{"formula": "Cd2Te3I2Br2", "sg": "P-3m1", "xc": "r2SCAN+rVV10", "shear modulus [GPa]": 11, "Young's modulus [GPa]": 27}
{"formula": "Nb2CuC MAX phase", "xc": "DFT-PBEsol", "shear modulus [GPa]": 48, "Young's modulus [GPa]": 134}
{"formula": "(C2H6)(CH4)(HCl)2(PCl2F)", "sg": "P-1", "xc": "r2SCAN+rVV10", "shear modulus [GPa]": 2, "Young's modulus [GPa]": 6}
{"formula": "Lu3TaNb2O12", "sg": "C2/c", "xc": "DFT-r2SCAN", "shear modulus [GPa]": 71, "Young's modulus [GPa]": 186}
{"formula": "Mn2CoNi", "sg": "Fm-3m", "xc": "DFT-r2SCAN", "shear modulus [GPa]": 108, "Young's modulus [GPa]": 271}
{"formula": "LiNbO3-type ZnTiO3", "sg": "R3c", "xc": "r2SCAN+rVV10", "shear modulus [GPa]": 82, "Young's modulus [GPa]": 216}
{"formula": "TmCuTe2", "sg": "P2/m", "xc": "DFT-r2SCAN", "shear modulus [GPa]": 23, "Young's modulus [GPa]": 60}
{"formula": "AlV3O6F2", "sg": "Pmma", "xc": "r2SCAN+U", "shear modulus [GPa]": 92, "Young's modulus [GPa]": 231}
{"formula": "ZrTiO4", "sg": "C2/c", "xc": "r2SCAN+rVV10", "shear modulus [GPa]": 98, "Young's modulus [GPa]": 257, "lab value": "ZrTiO4 (alloy, Pbcn): Young's modulus 161 GPa (impulse excitation on ceramics of several porosities)"}
{"formula": "MgB2N2", "sg": "R-3m", "xc": "r2SCAN+rVV10", "shear modulus [GPa]": 241, "Young's modulus [GPa]": 553}
{"formula": "La4Sc3AlO12", "sg": "P21/c", "xc": "DFT-r2SCAN", "shear modulus [GPa]": 91, "Young's modulus [GPa]": 231}
{"formula": "InGa3S4", "sg": "Pnma", "xc": "r2SCAN+rVV10", "shear modulus [GPa]": 22, "Young's modulus [GPa]": 53}
{"formula": "HfTaWB2", "sg": "P4/mbm", "xc": "DFT-PBEsol", "shear modulus [GPa]": 191, "Young's modulus [GPa]": 463}
{"formula": "Ba2In3GaP4", "sg": "P3m1", "xc": "r2SCAN+rVV10", "shear modulus [GPa]": 36, "Young's modulus [GPa]": 90}
{"formula": "VRuRh5Ir", "sg": "Immm", "xc": "DFT-r2SCAN", "shear modulus [GPa]": 183, "Young's modulus [GPa]": 455}
{"formula": "PmPt2B2C", "sg": "P4/mmm", "xc": "DFT-r2SCAN", "shear modulus [GPa]": 94, "Young's modulus [GPa]": 246}
{"formula": "FeNb11O12", "sg": "I4/mmm", "xc": "r2SCAN+U", "shear modulus [GPa]": 137, "Young's modulus [GPa]": 346}
{"formula": "Fe2O(CO2)F4", "sg": "P21/c", "xc": "r2SCAN+U+rVV10", "shear modulus [GPa]": 22, "Young's modulus [GPa]": 53}
{"formula": "BaO2", "sg": "Pnnm", "xc": "DFT-r2SCAN", "shear modulus [GPa]": 32, "Young's modulus [GPa]": 84}
{"formula": "Cs6Cd6Te11", "sg": "P1", "xc": "r2SCAN+rVV10", "shear modulus [GPa]": 5, "Young's modulus [GPa]": 13}
{"formula": "VO(AsO4)", "sg": "P4/n", "xc": "r2SCAN+U", "shear modulus [GPa]": 38, "Young's modulus [GPa]": 87}
{"formula": "Zr3Nb2MoO", "sg": "Fd-3m", "xc": "DFT-PBEsol", "shear modulus [GPa]": 65, "Young's modulus [GPa]": 172}
{"formula": "Sc8O", "sg": "P-3m1", "xc": "DFT-r2SCAN", "shear modulus [GPa]": 39, "Young's modulus [GPa]": 99}
{"formula": "AcP", "sg": "Fm-3m", "xc": "r2SCAN+rVV10", "shear modulus [GPa]": 45, "Young's modulus [GPa]": 112}